Calculated properties

EV93 run on Sc4SnBiN2 (P-6m2), (11-20) surface, 8.3 Å film finished: calculated band gap = 0.0 eV
HISS+SOC run on (001)-oriented Hf2Ni2Zn3 surface (C2/m, monoclinic), film thickness 11.6 Å finished: density of states within about 0.2 eV of the Fermi level = 0.363 states/eV per atom
r2SCAN-L run on Zr3Ti2Ag (P4/mmm, tetragonal) finished: density of states within about 0.4 eV of the Fermi level = 1.100 states/eV per atom
r2SCAN+rVV10 run on Ca2Ni3GaSi4 (C222, orthorhombic), cobalt substituting for nickel (Co_Ni) (4-fold site), 1 in every 9 substituted finished: substitution energy = 0.6 eV
PBEsol run on KAuSe (Cmcm) finished: volume = 29 Å³ per atom; vs expt.: volume = 29.27 Å³/atom (diffraction)
PBEsol run on Cs4NiO4 (C2/m, monoclinic) finished: formation energy = -1.1 eV per atom
HSE06 run on cubic Laves phase TiCo2, silver substituting for cobalt (Ag_Co), 1 in every 16 substituted finished: density of states within about 0.4 eV of the Fermi level = 0.894 states/eV per atom
r2SCAN run on SrCaW2O8 (P2, monoclinic) finished: volume = 13 Å³ per atom
PBEsol run on Ba7Bi3O2 (I4/mmm, tetragonal), neutral bismuth vacancy (V_Bi) (12-fold site), 24 atoms/cell finished: density of states within about 0.4 eV of the Fermi level = 0.681 states/eV per atom
HSE06 run on 2H-CrS2 (P63/mmc) finished: calculated widest gap near the Fermi level = 0.998 eV, calculated gap between filled and empty levels = 0.998 eV
r2SCAN run on (100)-oriented Rb4OBr2 surface (I4/mmm, tetragonal), film thickness 5.4 Å finished: ionization energy = 2.3 eV
HSE06 run on Ti3CAsN (P-3m1, trigonal), neutral nitrogen-on-arsenic antisite (N_As), 48-atom supercell, elemental reference states (remark: doubtful: it includes the strain energy of another functional's geometry) finished: formation energy = 0.8 eV